First-principles data

Calculations on Pt2Mo-type MoNi2 (space group Immm, orthorhombic) with DFT-PBEsol yield a cell volume per atom of 11.9 A^3/atom.

Calculations on ordered Mg0.5Zn0.5S0.25Se0.75 (space group Fmm2, orthorhombic) (3/3 superlattice) with DFT-PBEsol yield a cell volume per atom of 23.3 A^3/atom.

Calculations on MgZnS2 (space group P3m1) (2 + 2 superlattice) with r²SCAN+rVV10 yield a cell volume per atom of 20.9 A^3/atom.

Calculations on ZrTa3AlSn intermetallic (space group Aem2, orthorhombic) (1/1 superlattice) with SevenNet-0 (machine-learned potential) yield a cell volume per atom of 19.5 A^3/atom.

Calculations on ordered MgSn0.5Si0.5N2 (space group Cm, monoclinic) (1/1 superlattice) with SCAN yield a cell volume per atom of 12.3 A^3/atom.

Calculations on Bi2N2Pb3Sr3 (space group P-6m2, hexagonal) (1/1 superlattice) with DFT-PBEsol yield a cell volume per atom of 26.8 A^3/atom.

Calculations on CrMnReTa4W (space group Pm, monoclinic) (2/2 superlattice) with PET-OMat-S (machine-learned potential) yield a cell volume per atom of 15.7 A^3/atom.

Calculations on YbPd2Pt intermetallic (space group P4/mmm, tetragonal) with DFT-r2SCAN (remark: doubtful: two programs disagree under PBEsol) yield a cell volume per atom of 16.4 A^3/atom.

With PET-OMat-S (machine-learned potential), we obtain for the zirconium niobium carbide ZrNbC (space group P3m1, trigonal) (1/1 superlattice) a cell volume per atom of 15.6 A^3/atom.

Calculations on CaGeIrPtSi (space group Pmm2, orthorhombic) (1/1 superlattice) with DFT-HSE06 yield a cell volume per atom of 17.6 A^3/atom.

Calculations on CoGe2MoNiPd (space group P4mm, tetragonal) (1/1 superlattice) with DFT-PBEsol yield a cell volume per atom of 13.4 A^3/atom.

Calculations on MnP-type PdSn with DFT-PBEsol yield a cell volume per atom of 19.0 A^3/atom. Experimentally, it has a volume of 18.74 Å³/atom (diffraction).

Calculations on HfZr2Pt3 intermetallic (space group Immm, orthorhombic) with DFT-PBEsol yield a cell volume per atom of 18.5 A^3/atom.

With PET-OMat-S (machine-learned potential), we obtain for MgLaNdCoCd (space group Pmmm) (1 + 1 superlattice) a cell volume per atom of 27.7 A^3/atom.

Calculations on HfNi4Ag intermetallic (space group F-43m, cubic) with DFT-r2SCAN yield a cell volume per atom of 12.8 A^3/atom.

With PET-MAD-S 1.6 (machine-learned potential), we obtain for MoO3 (space group P63) a cell volume per atom of 12.2 A^3/atom. As measured, MoO3 (Pnma) has a volume of 12.68 Å³/atom (diffraction).